Compound; Symmetry; System; measured; Theory; Average volume per atom [Å3/atom]
As4Se3; R-3m; at 3 GPa; -; HSE06+D3(BJ); 20.1
Hg4SeTe3; I-42m; -; -; PET-OMAD-S (machine-learned potential); 33.1
D022 TaPt₃; -; -; TaPt3 (Pmmn): volume 15.39 Å³/atom (diffraction); r²SCAN+rVV10; 15.4
monoclinic CoGe₂; C2/m, #12; -; -; GGA-PBEsol; 14.1
monoclinic PdSe₂; P2₁/c, #14; -2% biaxial strain parallel to (001); unstrained PdSe2 (Pbca): volume 21.20 Å³/atom (diffraction); r²SCAN+rVV10; 21.6
MgSnF6; Fm-3m; -; -; r²SCAN; 15.2
Hf3NbN4; P-6m2; -; -; r²SCAN; 11.4
BaSrPb4Te6; C2/m; -; -; r²SCAN; 37.0
monoclinic Ag₂Ga₂Se₃Te; C2, #5; -; -; HSE; 26.5
cubic YGaF₆; Fm-3m, #225; -; -; mBEEF; 16.8
Rb4IBr3F4; Amm2; -; -; GGA-PBEsol; 27.1
trigonal B₂NP; P3m1, #156; +3% biaxial strain parallel to (10-10); -; GFN1-xTB (tight binding); 9.4